DFT-r2SCAN predicts that tetragonal Ba3PtO4 [I4/mmm, #139] (+1% biaxial strain in (001), no Poisson relaxation) has a calculated band gap of 2.17 eV.
DD-r²SCANH gives monoclinic Ca2Cu4Te3Se [Cm, #8] (at p = 1.5 GPa) a calculated band gap of 1.73 eV.
DFT-HSE06 gives cubic V3Fe [Pm-3n, #223] (under biaxial strain of -0.75% in the (001) plane) a calculated band gap of 0.00 eV.
DFT-HSE06 gives Li2AgAuSnS4 [I222] a calculated band gap of 1.88 eV.
PBE0 gives tetragonal MgCdHg2S4 [I-42m, #121] (constrained to the MgCdHg2Se4 lattice) a calculated band gap of 1.97 eV.
r²SCANh gives triclinic InFeCl6 [P-1, #2] a calculated band gap of 2.27 eV.
DFT-HSE06 gives MgHfF6 [Fm-3m] a calculated band gap of 9.76 eV.
revPBE0 predicts that trigonal InGaAl4P6 [P3m1, #156] (-3% biaxial strain in (0001), no Poisson relaxation) has a calculated band gap of 2.14 eV.
DFT-PBEsol gives rhombohedral YPdCu4 [R3m, #160] a calculated band gap of 0.00 eV.
TPSS gives hexagonal Ba2Zn2SnAs [P-6m2, #187] (constrained to the Ba2Au2SnAs lattice) a calculated band gap of 0.00 eV.
DSH gives O1-NiO2 [P-3m1] (+3.6% shear strain between [1-100] and [0001]) a calculated band gap of 3.20 eV.
TASK predicts that cubic ordered Ga0.25Al0.75N [P-43m, #215] has a calculated band gap of 4.69 eV. As measured, Ga0.25Al0.75N (alloy, wurtzite, P63mc) has a band gap of 5.25 eV (film, 300 K, deep-UV photoluminescence).
DFT-r2SCAN predicts that monoclinic ZnCd5S4Se2 [Cm, #8] has a calculated band gap of 1.42 eV.
DFT (LDA) gives rhombohedral Sc2InAl2N5 [R-3m, #166] (under biaxial strain of -1.2% in the (0001) plane) a calculated band gap of 0.69 eV.
BLYP gives rhombohedral Pb2CdSnTe4 [R3m, #160] (remark: doubtful: it relaxed to a cell whose proportions differ from the given one's by over 8%) a calculated band gap of 0.71 eV.
DFT-HSE06 gives monoclinic Cd2Zn4S2TeSe3 [C2, #5] (constrained to the Mg2Zn4S2TeSe3 lattice) a calculated band gap of 2.06 eV.